Calculated properties

ThPSe in P4/nmm was studied in DFT (r2SCAN), where its mean atomic volume equals 23.5 Å³/atom.

Measurements on BPO4 (P3121) find a volume of 9.48 Å³/atom (diffraction). quartz-type boron phosphate was studied in DFT (r2SCAN), where its mean atomic volume equals 9.6 Å³/atom.

Ag1 F1 O1 in P1̄, #2 was studied in DFT (r2SCAN), where its mean atomic volume equals 15.0 Å³/atom.

Mg1 O10 V4 in Amm2, #38 was studied in r²SCAN+U, where its mean atomic volume equals 13.5 Å³/atom.

Within DFT (r2SCAN), O9 Pb3 Ti2 Zr1 in Pmm2, #25 is found to have a mean atomic volume of 13.6 Å³/atom.

tetragonal spinel cobalt manganite was studied in r²SCAN+U, where its mean atomic volume equals 10.9 Å³/atom.

α-calcium zinc phosphate was studied in DFT (r2SCAN), where its mean atomic volume equals 12.7 Å³/atom.

Experimentally, CuAlCl4 (Pna21) has a volume of 25.06 Å³/atom (293 K, diffraction). CuAlCl4 in P-42c was studied in DFT (r2SCAN), where its mean atomic volume equals 24.6 Å³/atom.

Ba7 Ca2 Mn5 O20 in R3̄m, #166 was studied in r²SCAN+U, where its mean atomic volume equals 14.8 Å³/atom.

Experiment gives Li2CaSiO4 (I-42m) a volume of 10.33 Å³/atom (diffraction). Within DFT (r2SCAN), Li2CaSiO4 in I-42m is found to have a mean atomic volume of 10.2 Å³/atom.

Fe2 Ge1 O5 in P1̄, #2 was studied in r²SCAN+U, where its mean atomic volume equals 11.1 Å³/atom.

B2 Ca1 O6 Pt1 in R3̄, #148 was studied in DFT (r2SCAN), where its mean atomic volume equals 10.6 Å³/atom.

When Mn2Te3O8 (C2/c) is measured, the volume is 15.67 Å³/atom (diffraction). Within r²SCAN+U, Mn2Te3O8 in C2/c is found to have a mean atomic volume of 15.9 Å³/atom.

In experiments on In1 Pd2 Sr2 (C2/c), the volume is 25.54 Å³/atom (diffraction). Within DFT (r2SCAN), In1 Pd2 Sr2 in C2/c, #15 is found to have a mean atomic volume of 25.7 Å³/atom.

In experiments on Ag3PO4 (P-43n), the volume is 13.68 Å³/atom (diffraction). silver orthophosphate in C2/c, #15 was studied in DFT (r2SCAN), where its mean atomic volume equals 13.8 Å³/atom.

Ba1 Mn2 O6 Sr1 in P6₃/mmc, #194 was studied in r²SCAN+U, where its mean atomic volume equals 12.2 Å³/atom.